Compound, Symmetry, Case, Method, Remark, Result, experiment
SnCdSe2, P4/mmm, uniaxial [001] strain of +1.2%, MS2, -, "near-Fermi-level density of states (DOS, window half-width ≈ 0.2 eV) 0.193 states/eV per atom; strain-induced change in total energy 1.275 meV atom⁻¹; uniaxial stress σ (positive in tension) 1.385 GPa", -
TiMoCN, P3m1, uniaxial [0001] strain of -0.5%, DFT-PBEsol, -, "near-Fermi-level density of states (DOS, window half-width ≈ 0.2 eV) 0.874 states/eV per atom; mean magnitude of the group velocity on the Fermi surface 2.622 10⁵ m/s; strain-induced change in total energy 0.289 meV atom⁻¹; uniaxial stress σ (positive in tension) -2.068 GPa", -
Cs2LiInI6, P4/mmm, -, DFT-PBEsol, doubtful, "near-Fermi-level density of states (DOS, window half-width ≈ 0.2 eV) 0.150 states/eV per atom", -
TiW, Cmmm, -, DFT-PBEsol, -, "near-Fermi-level density of states (DOS, window half-width ≈ 0.2 eV) 1.349 states/eV per atom; mean magnitude of the group velocity on the Fermi surface 4.147 10⁵ m/s", -
Sn2C5Si, R3m, -, DFT-PBE, -, "near-Fermi-level density of states (DOS, window half-width ≈ 0.2 eV) 0.084 states/eV per atom", -
TiCo, Pm-3m, -, DFT-PBEsol, not the ground state, "near-Fermi-level density of states (DOS, window half-width ≈ 0.2 eV) 1.066 states/eV per atom; mean magnitude of the group velocity on the Fermi surface 3.224 10⁵ m/s; shear modulus (VRH average) 52.62 GPa; VRH Young's modulus 143.6 GPa; elastic stiffness coefficient c11 228.0 GPa; elastic stiffness coefficient c12 150.8 GPa", "shear modulus = 54 GPa, Young's modulus = 143 GPa, C11 = 203 GPa (rectangular parallelepiped resonance), C12 = 129 GPa (rectangular parallelepiped resonance)"
InVCSn, P3m1, -, DFT-r2SCAN, -, "near-Fermi-level density of states (DOS, window half-width ≈ 0.2 eV) 0.488 states/eV per atom; mean magnitude of the group velocity on the Fermi surface 4.119 10⁵ m/s; spin polarisation near the Fermi level 38.29 %; largest on-site spin moment 1.685 μB", -
AgAuSSe, R3m, -, DFT-PBEsol, -, "near-Fermi-level density of states (DOS, window half-width ≈ 0.2 eV) 0.823 states/eV per atom; mean magnitude of the group velocity on the Fermi surface 4.617 10⁵ m/s", -
ZnGeO2, P4/nmm, -, vdW-DF-cx, -, "near-Fermi-level density of states (DOS, window half-width ≈ 0.2 eV) 0.144 states/eV per atom", -
TaNb2B2, P4/mbm, -, DFT-r2SCAN, -, "near-Fermi-level density of states (DOS, window half-width ≈ 0.2 eV) 0.252 states/eV per atom", -
Bi2RuFeO6, P4/mmm, -, DFT (LDA), -, "near-Fermi-level density of states (DOS, window half-width ≈ 0.2 eV) 0.521 states/eV per atom; spin polarisation near the Fermi level -38.83 %; largest on-site spin moment 3.020 μB", -
CoNiSi4, R-3m, "+1.5% [0001] uniaxial strain, lateral dimensions fixed", DFT (LDA), -, "near-Fermi-level density of states (DOS, window half-width ≈ 0.2 eV) 0.181 states/eV per atom; strain-induced change in total energy 2.909 meV atom⁻¹; uniaxial stress σ (positive in tension) 4.944 GPa", -
PtNiSi2, Pmn2_1, -1.6% biaxial strain parallel to (100), revPBE, -, "near-Fermi-level density of states (DOS, window half-width ≈ 0.2 eV) 0.274 states/eV per atom", -
YNbSi2, Pmc2_1, -, DFT-PBEsol, -, "near-Fermi-level density of states (DOS, window half-width ≈ 0.2 eV) 0.288 states/eV per atom", -
AgCuCoSn, F-43m, -, DFT-PBE, -, "near-Fermi-level density of states (DOS, window half-width ≈ 0.2 eV) 0.674 states/eV per atom; mean magnitude of the group velocity on the Fermi surface 4.564 10⁵ m/s; spin polarisation near the Fermi level -34.30 %; largest on-site spin moment 0.677 μB", -
Cu2CdSnO4, P-3m1, +2.4% shear strain between [1-100] and [11-20], DFT-PBEsol, -, "near-Fermi-level density of states (DOS, window half-width ≈ 0.2 eV) 0.427 states/eV per atom; spin polarisation near the Fermi level -37.21 %; largest on-site spin moment 0.179 μB; strain-induced change in total energy 0.907 meV atom⁻¹; shear stress 0.820 GPa", -
Ge2Ga2Te5, P-3m1, "(0001) biaxial strain, ε∥ = +2.4%, ε⊥ = 0", r²SCAN+rVV10, "doubtful: the k-mesh, or the interpolation on it, may be too coarse", "near-Fermi-level density of states (DOS, window half-width ≈ 0.2 eV) 0.304 states/eV per atom", -
B2 TaRu, Pm-3m, -, SCAN, -, "near-Fermi-level density of states (DOS, window half-width ≈ 0.2 eV) 1.446 states/eV per atom; mean magnitude of the group velocity on the Fermi surface 3.515 10⁵ m/s", -
La2Co3, Cmce, uniaxial [001] strain of +2.4%, DFT-PBEsol, -, "near-Fermi-level density of states (DOS, window half-width ≈ 0.2 eV) 0.907 states/eV per atom; spin polarisation near the Fermi level -29.13 %; largest on-site spin moment 0.827 μB; strain-induced change in total energy 0.720 meV atom⁻¹; uniaxial stress σ (positive in tension) 0.570 GPa", "unstrained La2Co3 (Cmce): ordered moment = 0.35 μB (powder, for Co, neutron diffraction)"
B2 NiMn, Pm-3m, under an applied pressure of 15 GPa, DFT-PBEsol, -, "near-Fermi-level density of states (DOS, window half-width ≈ 0.2 eV) 0.844 states/eV per atom; mean magnitude of the group velocity on the Fermi surface 3.387 10⁵ m/s; spin polarisation near the Fermi level -53.16 %; largest on-site spin moment 3.328 μB; direction-averaged Drude plasma frequency 5.843 eV; Drude ħω_p (ab-plane component) 5.837 eV", -
MoNiSi2, Pmn2_1, -, DFT-PBE, doubtful, "near-Fermi-level density of states (DOS, window half-width ≈ 0.2 eV) 0.205 states/eV per atom", -
TiTaCN, R3m, -, DFT-PBE, -, "near-Fermi-level density of states (DOS, window half-width ≈ 0.2 eV) 0.321 states/eV per atom; mean magnitude of the group velocity on the Fermi surface 6.965 10⁵ m/s", -
ordered Ga0.5Al0.5Sb, Cm, +1.12% [100]/[010] shear strain, DFT-r2SCAN, -, "near-Fermi-level density of states (DOS, window half-width ≈ 0.2 eV) 0.363 states/eV per atom; mean magnitude of the group velocity on the Fermi surface 9.725 10⁵ m/s; strain-induced change in total energy 0.524 meV atom⁻¹; shear stress 0.610 GPa", -
WMo, R-3m, on the lattice of NbMo, LAK, -, "near-Fermi-level density of states (DOS, window half-width ≈ 0.2 eV) 0.632 states/eV per atom; mean magnitude of the group velocity on the Fermi surface 7.435 10⁵ m/s", -
CoCu2Al6, I4/mmm, at 3 GPa, DFT (LDA), -, "near-Fermi-level density of states (DOS, window half-width ≈ 0.2 eV) 0.399 states/eV per atom", -
In, Im-3m, -, DFT-r2SCAN, -, "near-Fermi-level density of states (DOS, window half-width ≈ 0.2 eV) 0.443 states/eV per atom; mean magnitude of the group velocity on the Fermi surface 15.95 10⁵ m/s; elastic stiffness coefficient c11 36.92 GPa; elastic stiffness coefficient c12 42.83 GPa; elastic stiffness coefficient c44 7.29 GPa", -
Ti2Mo2CN3, Imm2, +4.5% [001]/[100] shear strain, DFT-PBEsol, -, "near-Fermi-level density of states (DOS, window half-width ≈ 0.2 eV) 0.358 states/eV per atom; strain-induced change in total energy 11.26 meV atom⁻¹; shear stress 8.273 GPa", -
MnRu2Co, P3m1, -, DFT-PBE, -, "near-Fermi-level density of states (DOS, window half-width ≈ 0.2 eV) 1.181 states/eV per atom; mean magnitude of the group velocity on the Fermi surface 3.298 10⁵ m/s; spin polarisation near the Fermi level 7.37 %; largest on-site spin moment 0.615 μB", -
HfNbAlC, P-3m1, uniaxial [0001] strain of -1.5%, TPSS, -, "near-Fermi-level density of states (DOS, window half-width ≈ 0.2 eV) 0.313 states/eV per atom", -
SrSnTi2Se6, P4/mmm, under an applied pressure of 4.5 GPa, DFT-PBEsol, doubtful, "near-Fermi-level density of states (DOS, window half-width ≈ 0.2 eV) 0.360 states/eV per atom", -
Pt3PdGeSi3, Pm, under an applied pressure of 16 GPa, DFT-PBEsol, -, "near-Fermi-level density of states (DOS, window half-width ≈ 0.2 eV) 0.219 states/eV per atom", -
Nb2ZrPdSi4, Pm, lattice parameters set to Nb2TiPdSi4 values, MS2, -, "near-Fermi-level density of states (DOS, window half-width ≈ 0.2 eV) 0.353 states/eV per atom", -